Calculated properties

YAgTe2 [Cm] was studied in r²SCAN+rVV10, where its magnetic moment equals 0.00 μB per atom. Within r²SCAN, Fe3Pd5 [Cmmm] is found to have a bulk modulus B0 of 180 GPa. MgAlH5 [C222_1] was studied in r²SCAN, where its bulk modulus B0 equals 51 GPa. Ti(CO3)2 [Pa-3] was studied in r²SCAN, where its hole self-trapping energy equals 0.56 eV and its depth of the hole polaron level equals 1.72 eV. Ba4Ti3O10 [Fmm2] was studied in derived from HSE06, and from the study of doping limits (r²SCAN, against HSE06's band edges), where its separation of the n-type and p-type Fermi-level pinning energies equals 3.45 eV. Within r²SCAN, Ba2YInTe5 [Cmc2_1] is found to have a formation energy of -1.58 eV per atom. Within r²SCAN, the (010) surface of Ca2LaRuO6 [Pc] is found to have a surface energy γ of 1.14 J m-2. Zn3Te2Se [Cc] was studied in r²SCAN+rVV10 (remark: no self-trapped carrier was found), where its hole self-trapping energy equals 0.00 eV. Within r²SCAN+U, a neutral Ni monovacancy (V_Ni) in BiNiO(AsO4) [P-1] (in the nickel-rich limit) is found to have a formation enthalpy of 5.30 eV. Cu2CdSiS4 [Pc] was studied in r²SCAN+rVV10, where its volume per atom equals 18.9 Å^3/atom. Measurements on Cu2CdSiS4 (Pmn21) find a volume of 19.24 Å³/atom (diffraction). Within derived from HSE06, and from the study of doping limits (r²SCAN, against HSE06's band edges), pyrite-type SnN2 is found to have a separation of the n-type and p-type Fermi-level pinning energies of 2.44 eV. Magnéli phase V6O11 was studied in HSE06, where its magnetic moment equals 0.47 μB per atom. Within r²SCAN+rVV10, In5SnSb3Te [P1] is found to have a bulk modulus B0 of 43 GPa. Within r²SCAN, the (010) surface of La6PtAg5 [Cmmm] is found to have a *H2O adsorption energy ΔE from r2SCAN of -0.77 eV, a *NH3 adsorption energy ΔE from r2SCAN of -0.76 eV and an adsorption energy of H2O relative to that of NH3 at the r²SCAN level of -0.015 eV. Within r²SCAN, Zr2CdN [P63/mmc] (no spin) is found to have a volume per atom of 17.6 Å^3/atom. In31HfTe16S32 [P1] was studied in HSE06, where its computed VBM–CBM gap equals 0.66 eV. Within HSE06, 1T-HfSe2 [P-3m1] is found to have a computed minimum direct band gap of 2.21 eV and a computed band gap including spin-orbit coupling of 0.81 eV. In the lab, HfSe2 (P-3m1) shows a smallest direct gap of 2.02 eV (1T, reflectivity) and a band gap of 1.13 eV. SiO2 [Fd-3m] was studied in r²SCAN, where its depth of the hole polaron level equals 1.81 eV and its hole self-trapping energy equals 0.56 eV. Within r²SCAN, MgHg4Te5 [I-4m2] is found to have a computed VBM–CBM gap of 0.08 eV. Within the study of a defect (r²SCAN, against HSE06's band edges), interstitial H (H_i) in Li2BeCl4 [Pnma] is found to have a defect formation enthalpy at mid-gap EF under the growth conditions most favourable to the defect of 2.18 eV. Within r²SCAN, Ti8Ni8H [P4/mmm] (no spin) is found to have a volume per atom of 12.7 Å^3/atom. Lu2O2(O2) [C2/m] was studied in r²SCAN, where its volume per atom equals 12.1 Å^3/atom. Within r²SCAN+rVV10, cotunnite-type PbBr2 [Pnma] is found to have a volume per atom of 30.3 Å^3/atom. In the lab, it shows a volume of 30.32 Å³/atom (diffraction). Within HSE06+D3, ZnIn2SnAs4 [I-42m] is found to have a magnetic moment of 0.00 μB per atom. GdScO2 [R-3m] was studied in r²SCAN, where its rigidity modulus equals 57 GPa and its modulus of elasticity equals 147 GPa. HgGaSbTe [Pmn2_1] was studied in the study of doping limits (r²SCAN+rVV10, against HSE06's band edges), where its p-type doping limit above the VBM equals 0.00 eV. Within r²SCAN, the (100) surface plane of YSc2Mg2 [Cmcm] is found to have a surface energy γ of 1.09 J m-2. Within the study of a defect (r²SCAN, against HSE06's band edges), interstitial H (H_i) in AgCuHgSnSe4 [I-4] is found to have a defect formation enthalpy at mid-gap EF under the growth conditions most favourable to the defect of 1.08 eV. Within RPBE, the (001) surface plane of Pd3B [Pnma] is found to have a RPBE adsorption energy of H of -0.26 eV, a RPBE Ead(OH) of -0.76 eV and an E_ads(H) − E_ads(OH) (RPBE) of 0.50 eV. Within r²SCANh, Zn16Si16As15P16N [C2] (non-spin-polarized) is found to have a calculated density of 4.13 g/cm^3. alpha-germanium selenide [Pnma] was studied in vdW-DF-cx, where its calculated density equals 5.61 g/cm^3 and its formation energy with respect to competing phases equals 7 meV per atom. Experimentally, it has a density of 5.6 g/cm³ (orthorhombic, 298 K). The (10-10) surface plane of kotulskite (palladium monotelluride) [P6_3/mmc] was studied in PBEsol, where its surface energy γ equals 0.57 J m-2.